| crystal | space group | case | lab value | method | volume [Å³/atom] |
|---|---|---|---|---|---|
| TiRu2Si | Fm-3m | +1% uniaxial strain along [110] | - | DFT-PBEsol | 13.1 |
| chalcopyrite silver indium ditelluride | - | under 4 GPa | AgInTe2 (I-42d) at ambient pressure: volume 33.02 Å³/atom (diffraction) | hybrid DFT (HSE06) | 31.5 |